DFT results

formula & space group & case & theory & remark & result & observed \\
\hline
Ti2V3C5 & C2/m & - & r2SCAN & - & bulk modulus 296 GPa & - \\
Na$_{2}$BeSiO$_{4}$ & P2$_{1}$/c, #14 & - & HSE06 & - & calculated band gap 6.53 eV & - \\
ThMgC (thorium magnesium carbide) & P4/nmm, #129 & - & Eliashberg theory (on r²SCAN's linear response, with PBEsol's spin-orbit correction) & - & Sommerfeld coefficient γ in r2SCAN, with any correction for spin-orbit coupling 2.28 mJ/(mol K²); superconducting temperature by anisotropic Eliashberg theory in r2SCAN, with any correction for spin-orbit coupling 0.0 K; electron-phonon coupling λ 0.25; superconducting temperature by isotropic Eliashberg theory 0.0 K; product of λ and the phonons' mean square energy in r2SCAN, with any correction for spin-orbit coupling 259 meV²; logarithmic mean energy of the phonons that couple in r2SCAN, with any correction for spin-orbit coupling 23.3 meV & - \\
AuCu3-type USn$_{3}$ & - & (111)-oriented surface & r2SCAN & - & surface energy 0.60 J/m² & - \\
HP3-SiS$_{2}$ & - & - & r2SCAN & - & lattice thermal conductivity in its best direction at 300 K by the Boltzmann equation in r2SCAN 16.58 W/(m K) & - \\
Na$_{5}$GdMo$_{4}$O$_{16}$ (sodium gadolinium molybdenum oxide) & I4$_{1}$/a, #88 & - & r²SCAN+U & - & calculated least direct gap 4.35 eV; calculated band gap with spin-orbit coupling 4.34 eV & - \\
LaMoO3 & Pnma & temperature: 300 & r²SCAN+U & - & share of the heat-carrying phonons' scattering that is by four-phonon collisions at 300 K by the Boltzmann equation in r2SCAN+U 8.6 %; free path beyond which half of the heat is carried at 300 K by the Boltzmann equation in r2SCAN+U 41.5 nm & - \\
Sr$_{3}$Be$_{2}$O$_{5}$ (strontium beryllium oxide) & P2$_{1}$/c, #14 & - & r2SCAN & - & electronic permittivity 3.18; lowest optical vibration at Γ 16 cm⁻¹; highest vibration at Γ, with the longitudinal shift 1074 cm⁻¹; lowest polar vibration 16 cm⁻¹ & - \\
L12 Ni$_{3}$Ge & - & - & r2SCAN & - & mean linear thermal expansion at 300 K in the full quasi-harmonic approximation by r2SCAN 13.2 10⁻⁶/K; share of the positive part of the expansion at 300 K that modes with a negative Grüneisen parameter cancel, by r2SCAN 0.00 % & - \\
Ti(CO$_{3}$)$_{2}$ & Pa$\bar{3}$, #205 & temperature: 300, grain: 20 & Boltzmann equation in r²SCAN & - & mean lattice thermal conductivity at 300 K by the Boltzmann equation in r2SCAN 1.27 W/(m K); lattice thermal conductivity in its worst direction at 300 K by the Boltzmann equation in r2SCAN 1.27 W/(m K); ratio of the best direction's lattice thermal conductivity to the worst's at 300 K by the Boltzmann equation in r2SCAN 1.00; mean width of the phonons, as a share of their frequency, at 300 K by the Boltzmann equation in r2SCAN 6.29 %; share of the lattice thermal conductivity that is tunnelling between modes at 300 K by the Boltzmann equation in r2SCAN 49.37 %; mean lattice thermal conductivity in r2SCAN at 300 K in grains of 20 nm 1.17 W/(m K) & - \\
Cd$_{3}$Ti$_{2}$O$_{7}$ (cadmium titanium oxide) & Cmc2$_{1}$, #36 & (001)-oriented surface & r2SCAN & may be polar & surface energy 1.22 J/m² & - \\
ilmenite-type CuVO$_{3}$ & R$\bar{3}$, #148 & - & r2SCAN & - & density 5.47 g/cm³; energy above competing phases -4 meV/atom; cohesive energy 5.33 eV/atom & - \\
Fe$_{3}$P$_{6}$O$_{20}$ & C222$_{1}$, #20 & - & r²SCAN+U & - & density 2.72 g/cm³; energy above competing phases 47 meV/atom & - \\
Ti$_{6}$N (titanium nitride) & P$\bar{3}$1m, #162 & - & r2SCAN & - & density 4.64 g/cm³; energy above competing phases 21 meV/atom; cohesive energy 5.29 eV/atom; states at Fermi level 0.75 per eV per atom & - \\
α-AgGaO$_{2}$ & R$\bar{3}$m, #166 & - & G0W0 with spin-orbit coupling & - & calculated band gap 2.13 eV & optical gap 2.38 eV (optical onset) \\
Cs2WO4 & Pnma & - & r²SCAN+rVV10 & - & volume 22.6 Å³ per atom & - \\
Ti$_{8}$O$_{13}$ (titanium oxide) & R$\bar{3}$, #148 & - & HSE06 with spin-orbit coupling where it matters, at 300 K & - & density-of-states mass of the holes in HSE06 0.77 mₑ & - \\
ScHf intermetallic & Pmma, #51 & - & r2SCAN & - & volume 23.1 Å³ per atom & - \\
NaAgGa$_{2}$O$_{4}$ (sodium silver gallium oxide) & P$\bar{3}$m1, #164 & temperature: 900, bands: hse06, carriers: electrons, doping: 19 & r²SCAN's bands fitted to HSE06's (with spin-orbit coupling) & - & band gap of the bands used, in HSE06 with spin-orbit coupling 2.83 eV & - \\
Cd$_{2}$FeSbO$_{6}$ & R3, #146 & (0001)-oriented surface & r2SCAN & - & surface energy 0.74 J/m² & - \\
LiY$_{2}$TlO (lithium yttrium thallium oxide) & P4/mmm, #123 & - & r2SCAN & - & energy of formation -1.56 eV per atom & - \\
ScZr$_{2}$In intermetallic & P4/mmm, #123 & - & r²SCAN+rVV10 & - & energy of formation -0.30 eV per atom & - \\
LaPd4In2 & I4/mmm & - & r2SCAN & - & energy of formation -0.76 eV per atom & - \\
Sr6MgSn(BO3)6 & R-3 & (3-2-12) surface & r2SCAN & - & ionization potential 5.82 eV & - \\
perovskite ErMnO$_{3}$ & - & - & r²SCAN+U & - & free path beyond which half of the heat is carried at 300 K by the Boltzmann equation in r2SCAN+U 27.6 nm; share of the heat-carrying phonons' scattering that is by four-phonon collisions at 300 K by the Boltzmann equation in r2SCAN+U 7.7 % & - \\
Fe2Ni3 & I4/mmm & - & r2SCAN & - & volume 11.0 Å³ per atom & - \\
AgAsS & Pnma, #62 & (100)-oriented surface & r²SCAN+rVV10 & - & ionization potential 4.73 eV & - \\
SrAl(BO$_{3}$)F$_{2}$ & P$\bar{6}$2c, #190 & (10$\bar{1}$2)-oriented surface & r2SCAN & - & ionization potential 6.49 eV & - \\
ordered In$_{0.5}$Ga$_{0.5}$N & I$\bar{4}$2d, #122 & (111)-oriented surface & r2SCAN & may be polar & surface energy 2.16 J/m² & - \\
Y$_{2}$Zn$_{3}$ intermetallic & Cmcm, #63 & - & r2SCAN & - & density 5.80 g/cm³; energy above competing phases 25 meV/atom; cohesive energy 2.93 eV/atom; states at Fermi level 0.68 per eV per atom & - \\
LiPdAl2 & Fm-3m & - & r2SCAN & - & depth of absorption at 30.4 nm by TDDFT 26.2 nm; depth of absorption at 58.4 nm by TDDFT 27.2 nm; reflectance at 30.4 nm by TDDFT 0.40 %; reflectance at 58.4 nm by TDDFT 4.67 % & - \\
Be$_{2}$Ge$_{2}$AsP$_{3}$ & C2, #5 & - & r2SCAN & - & volume 18.0 Å³ per atom & - \\